dehydroxylated pyrophyllite (Al2Si4O11) (P-1): calculated and measured properties

Volume. In the lab it is 13.02 Å³/atom (diffraction). Calculations give 12.79 Å³/atom with r2SCAN+D3(BJ), 13.09 Å³/atom with rev-vdW-DF2, 13.12 Å³/atom with SevenNet-l3i5+D3(BJ) (machine-learned potential), 13.14 Å³/atom with SevenNet-0+D3(BJ) (machine-learned potential), 12.81 Å³/atom with r2SCAN+D4, 13.06 Å³/atom with HSE06+D3, 12.77 Å³/atom with r2SCAN+rVV10, 12.77 Å³/atom with r2SCAN+U+rVV10, 12.69 Å³/atom with SCAN+rVV10, 12.74 Å³/atom with HSE06+D3(BJ), 13.18 Å³/atom with rVV10 and 13.16 Å³/atom with MACE-MPA-0+D3(BJ) (machine-learned potential).